Calculated properties

| Compound | Space group | Case | lab value | Theory | Remark | Result |
|---|---|---|---|---|---|---|
| AgAl2Cu(110) slab | Pmmm, no. 47 | 6.1 Å film | - | DFT-LDA | doubtful: it includes the strain energy of another functional's geometry | surface energy per unit area 1.32 J m⁻² |
| BiSbSnTe4 | R3m, no. 160 | substitutional germanium on the bismuth site, 1 in 4 | - | SevenNet-0 (machine-learned potential) | doubtful: it includes the strain energy of another functional's geometry | ΔE_sub 0.43 eV |
| Ir3O8Ti | P2/m, no. 10 | neutral oxygen vacancy (site 2 of 4), 24-atom cell, from the pure elements | - | GGA-PBE | - | energy of formation 3.39 eV |
| MgO6SnSrZr | I-4, no. 82 | - | - | r2SCAN meta-GGA | - | density ρ 5.463 g cm⁻³; average nearest-neighbor distance 2.127 Å; cell length a 5.604 Å; unit cell dimension c 8.090 Å; average bond length from Sr to its 8 closest atoms 2.733 Å; average bond length from Mg to its 8 closest atoms 2.515 Å |
| AlGaO3 | R3, no. 146 | substitutional silicon on the aluminum site (site 2 of 2), 1 in 8 | AlGaO3 (alloy, R-3c): band gap 6.45 eV (film, XPS energy-loss onset) | GGA-PBEsol | - | computed width of the largest electronic gap close to E_F 3.566 eV; computed energy of the lowest unoccupied state relative to the highest occupied state 0.000 eV |
| Mo3NbSe8 | Pmm2, no. 25 | neutral selenium vacancy (site 3 of 4), 24-atom cell, from the pure elements | - | PET-OMat-S (machine-learned potential) | doubtful: it includes the strain energy of another functional's geometry | energy of formation 2.96 eV |
| GeHfO8TiZr | P2, no. 3 | - | - | MACE-MPA-0 (machine-learned potential) | - | G_VRH 45.87 GPa; Young's modulus (Voigt–Reuss–Hill average) 126.1 GPa; highest phonon frequency at q = 0 for the cell used in the calculation 771.1 cm^-1; mixing energy relative to HfZr2TiO8 and HfGe2TiO8 in the C222 structure 5.890 meV per atom |
| AlGaIn2Sb4 | R3m, no. 160 | neutral antisite indium on the gallium sublattice, 32-atom cell | - | GGA-PBEsol | - | average outward relaxation of the first-neighbor shell around the defect 0.110 Å; displacement d_max of the most displaced host atom 0.134 Å |
| GaInSe2 | P-3m1, no. 164 | - | - | PBE+D3(BJ) | - | ΔE_f -0.49 eV per atom |
| CaFCl | P4/nmm | neutral Cl vacancy, under +0.75% of biaxial strain in the (001) plane, 24-atom cell | - | DFT-LDA | doubtful | net μ_spin per cell 1 μ_B |
| IrO4W(010) slab | Cmmm, no. 65 | 10.0 Å film | - | GGA-PBEsol | - | DOS within ~0.2 eV of E_F 0.421 states/eV per atom |
| TaNb3 | - | (110) film, about 12 Å thick, with Au for the outermost Nb | - | GGA-PBEsol | - | average nearest-neighbor distance 2.762 Å; thickness between the outermost atoms 9.113 Å; nearest-neighbour separation between a substitutional atom and the host film 2.764 Å |
| BrOTi | Pmmn, no. 59 | - | - | r2SCAN meta-GGA | doubtful: it includes the strain energy of another functional's geometry | ΔE_f -2.41 eV per atom |
| Hf2S4Se2V | Cm, no. 8 | nanosheet, 1 layer | - | PBE+D3(BJ) | - | cleaving energy 0.46 J m⁻² |
| In3GaSbP3 | R3m | neutral Sb-on-Ga antisite, 32-atom cell, from the pure elements | - | DFT-LDA | - | energy of formation 1.72 eV |
| CoGeNiSi(010) slab | P2_1/m, no. 11 | 9.8 Å film | - | DFT-LDA | - | workfunction 4.63 eV |